Compound	Space group	System	Functional	Remark	Result	experimental value
Cu$_7$In$_8$GeTe$_{16}$	I$\bar{4}$, tetragonal	no spin	HSEsol	-	formation energy -0.32 eV per atom	-
NaU$_3$O$_8$	P$\bar{6}$2m, hexagonal	-	DFT-r2SCAN	-	volume 14.4 Å³ per atom	-
Ca$_2$NdTaO$_6$	Pc, monoclinic	-	DFT-r2SCAN	-	volume 13.4 Å³ per atom	-
Nb$_{48}$Si$_{15}$Sb	P1, triclinic	-	DFT-r2SCAN	-	net magnetic moment 0.00 μB per atom	-
KTmHgS3	Cmcm	-	r2SCAN+rVV10	-	shear modulus 16 GPa; Young's modulus 41 GPa	-
LaAsOS2	P21/c	-	rev-vdW-DF2	-	net magnetic moment 0.00 μB per atom	-
Y$_2$PdIn(111) surface	Fm$\bar{3}$m, cubic	-	DFT-r2SCAN	-	surface energy 1.01 J/m²	-
Sr$_2$Ga$_2$O$_5$(110) surface	Ima2, orthorhombic	-	r2SCAN+rVV10	about 2.1 eV more on a face of like energy; the crystal distorts in a learned potential	semilocal electron affinity 2.00 eV; semilocal ionisation energy 4.39 eV	-
Ti$_3$InB	Pm$\bar{3}$m, cubic	no spin	DFT-r2SCAN	-	density 5.55 g/cm³; cohesive energy 5.00 eV/atom; states at Fermi level 0.678 per eV per atom	-
Ti$_3$ZnO	Pm$\bar{3}$m, cubic	-	r2SCAN+rVV10	-	volume 13.6 Å³ per atom	-
BiNiO3	P21/c	-	DFT-r2SCAN	the magnetic order is undecided	largest atomic moment 1.39 μB; magnetisation 0.21 T; size of the spin polarisation at Fermi level 22 %; lead of parallel spins over the best other order 2 meV per magnetic atom	BiNiO3 (P-1): ordered moment 1.76 μB (for Ni, 5 K, neutron powder diffraction)
MgZnSn$_2$As$_4$	I$\bar{4}$, tetragonal	point defect Mn$_{\mathrm{Sn}}$	the study of a defect (r2SCAN+rVV10, against HSE06's band edges)	-	defect's formation energy in mid-gap, under the growth that favours it 1.32 eV	-